Simulation summary

CrB-type niobium monoboride was studied in the RPA on formation and cohesion (on r2SCAN's orbitals), where its formation energy in the random phase approximation equals -0.84 eV/atom and its cohesive energy in the random-phase approximation equals 7.12 eV/atom.
HfZr2N4 (I-42d, no. 122) was studied in the RPA on formation and cohesion (on r2SCAN's orbitals) (remark: from hcp Zr), where its formation energy in the random phase approximation equals -1.65 eV/atom.
Within the RPA on formation and cohesion (on r2SCAN's orbitals), Sc2Ti2O7 (C2/m) (remark: from hcp Ti) is found to have a formation energy in the random phase approximation of -3.48 eV/atom.
Within the RPA on formation and cohesion (on r2SCAN's orbitals), CoNi3Si4 (P21/m, no. 11) (remark: from ferromagnetic hcp Co) is found to have a formation energy in the random phase approximation of -0.397 eV/atom.
Within the RPA on formation and cohesion (on r2SCAN's orbitals), BiInS2 (P21/m, no. 11) (remark: from fcc In) is found to have a formation energy in the random phase approximation of -0.525 eV/atom.
Within the RPA on formation and cohesion (on r2SCAN's orbitals), BaHg (Pm-3m, no. 221) (remark: from solid Hg) is found to have a formation energy in the random phase approximation of -0.567 eV/atom.
Within the RPA on formation and cohesion (on r2SCAN's orbitals), Ir9In5B4 (P-62m) (remark: from fcc In) is found to have a formation energy in the random phase approximation of -0.231 eV/atom.
Y2PtZn (P21/m) was studied in the RPA on formation and cohesion (on r2SCAN's orbitals), where its formation energy in the random phase approximation equals -0.855 eV/atom and its cohesive energy in the random-phase approximation equals 4.66 eV/atom.
Within the RPA on formation and cohesion (on r2SCAN's orbitals), Sb2TeI (R-3m, no. 166) is found to have a formation energy in the random phase approximation of -0.156 eV/atom and a cohesive energy in the random-phase approximation of 2.37 eV/atom.
ZrNb3C4 (R-3m) was studied in the RPA on formation and cohesion (on r2SCAN's orbitals) (remark: from hcp Zr), where its formation energy in the random phase approximation equals -0.765 eV/atom.
La5Sb4S (R-3m) was studied in the RPA on formation and cohesion (on r2SCAN's orbitals), where its formation energy in the random phase approximation equals -1.55 eV/atom.
Within the RPA on formation and cohesion (on r2SCAN's orbitals), Cs2S3 (dicesium trisulfide) (Cmc21, no. 36) is found to have a formation energy in the random phase approximation of -1.03 eV/atom.
Mg2Pt3Sn2 (R3m, no. 160) was studied in the RPA on formation and cohesion (on r2SCAN's orbitals) (remark: from white Sn), where its formation energy in the random phase approximation equals -0.72 eV/atom.
Experimentally, LiNO3 (R-3c) has a formation enthalpy of -482.9 kJ/mol (298.15 K, National Bureau of Standards evaluation of thermochemical measurements). LiNO3 (lithium nitrate) (R-3c, no. 167) was studied in the RPA on formation and cohesion (on r2SCAN's orbitals), where its formation energy in the random phase approximation equals -0.96 eV/atom and its cohesive energy in the random-phase approximation equals 3.67 eV/atom.
Al2CS (R-3m) was studied in the RPA on formation and cohesion (on r2SCAN's orbitals), where its formation energy in the random phase approximation equals -0.81 eV/atom and its cohesive energy in the random-phase approximation equals 4.88 eV/atom.
Within the RPA on formation and cohesion (on r2SCAN's orbitals), LiAlGeS4 (I-4) is found to have a formation energy in the random phase approximation of -1.05 eV/atom and a cohesive energy in the random-phase approximation of 3.83 eV/atom.
Sr(SH)I (P21/m) was studied in the RPA on formation and cohesion (on r2SCAN's orbitals), where its formation energy in the random phase approximation equals -1.41 eV/atom and its cohesive energy in the random-phase approximation equals 3.35 eV/atom.
Within the RPA on formation and cohesion (on r2SCAN's orbitals), ordered MgTe0.25Se0.75 (R-3m, no. 166) is found to have a formation energy in the random phase approximation of -1.38 eV/atom and a cohesive energy in the random-phase approximation of 3.23 eV/atom.
Within the RPA on formation and cohesion (on r2SCAN's orbitals), Ca2LaPt2 (P21/m, no. 11) is found to have a formation energy in the random phase approximation of -0.842 eV/atom.
Th3AlC3 (P4/mmm) was studied in the RPA on formation and cohesion (on r2SCAN's orbitals), where its formation energy in the random phase approximation equals -0.43 eV/atom.
In the lab, CoP (Pnma) shows a formation enthalpy of -146 kJ/mol (298 K). Within the RPA on formation and cohesion (on r2SCAN's orbitals), CoP (cobalt monophosphide) (Pnma, no. 62) (remark: from ferromagnetic hcp Co) is found to have a formation energy in the random phase approximation of -0.46 eV/atom.
Within the RPA on formation and cohesion (on r2SCAN's orbitals), orthorhombic nickel monogermanide is found to have a formation energy in the random phase approximation of -0.24 eV/atom and a cohesive energy in the random-phase approximation of 4.30 eV/atom.
When Nb5Ga3 (I4/mcm) is measured, the formation enthalpy is -212 kJ/mol (powder, high-temperature direct synthesis calorimetry). Within the RPA on formation and cohesion (on r2SCAN's orbitals), Nb5Ga3 (I4/mcm, no. 140) is found to have a formation energy in the random phase approximation of -0.41 eV/atom and a cohesive energy in the random-phase approximation of 5.78 eV/atom.
Within the RPA on formation and cohesion (on r2SCAN's orbitals), ScCdIn2 (P4/mmm, no. 123) is found to have a formation energy in the random phase approximation of -0.34 eV/atom and a cohesive energy in the random-phase approximation of 2.81 eV/atom.
MnP-type PdSn was studied in the RPA on formation and cohesion (on r2SCAN's orbitals) (remark: from white Sn), where its formation energy in the random phase approximation equals -0.61 eV/atom.
NaC2H3N4·2H2O (P-1, no. 2) was studied in the RPA on formation and cohesion (on r2SCAN's orbitals), where its formation energy in the random phase approximation equals -0.46 eV/atom and its cohesive energy in the random-phase approximation equals 3.93 eV/atom.
Within the RPA on formation and cohesion (on r2SCAN's orbitals), SrBi2O6 (P-31m, no. 162) is found to have a formation energy in the random phase approximation of -1.49 eV/atom and a cohesive energy in the random-phase approximation of 3.86 eV/atom.
Within the RPA on formation and cohesion (on r2SCAN's orbitals), Zr3Al3C5 (P63/mmc, no. 194) (remark: from hcp Zr) is found to have a formation energy in the random phase approximation of -0.729 eV/atom.
Within the RPA on formation and cohesion (on r2SCAN's orbitals), ordered Hf0.5Ti0.5Ru (Fm-3m, no. 225) (remark: from hcp Ti) is found to have a formation energy in the random phase approximation of -0.779 eV/atom.
MgSiAsP (I212121) was studied in the RPA on formation and cohesion (on r2SCAN's orbitals) (remark: from grey As), where its formation energy in the random phase approximation equals -0.47 eV/atom.
When VPt3 (I4/mmm) is measured, the formation enthalpy is -110 kJ/mol (direct synthesis calorimetry at 1473 K). D022 VPt3 was studied in the RPA on formation and cohesion (on r2SCAN's orbitals), where its formation energy in the random phase approximation equals -0.501 eV/atom.
KGaH4 (potassium tetrahydrogallate) (Pnma, no. 62) was studied in the RPA on formation and cohesion (on r2SCAN's orbitals), where its formation energy in the random phase approximation equals -0.23 eV/atom.